Calculated properties

PBE gives wurtzite InSb [P6₃mc] (-1% equibiaxial strain in (10-10)) a mean atomic volume of 36 A^3/atom. Experimentally, unstrained InSb (F-43m) has a volume of 33.98 Å³/atom (diffraction). PBEsol gives the indium chloride InCl [Cmcm] (uniaxially strained by -1.2% along [010]) a lattice parameter a of 4.254 Å, a b of 11.75 Å, a unit-cell parameter c of 4.386 Å, a density ρ of 4.553 g cm⁻³, a ⟨dNN⟩ of 2.818 Å and a min. In–1NN distance of 2.818 Å. Experimentally, unstrained InCl (Cmcm) has a density of 4.18 g/cm³ (red form). PBE gives the silver aluminum selenide AgAl₅Se₈ [F-43m] (-3% equibiaxial strain in (001)) (remark: doubtful) a mh* (harmonic average over directions) of 0.689 m_e. LDA gives the scandium indium nitride ScInN₂ [C2/m] (+2.25% equibiaxial strain in (001)) a lattice parameter a of 14.30 Å, a b of 3.296 Å, a unit-cell parameter c of 6.275 Å, a density ρ of 6.517 g cm⁻³, a ⟨dNN⟩ of 2.249 Å and a min. N–1NN distance of 2.211 Å.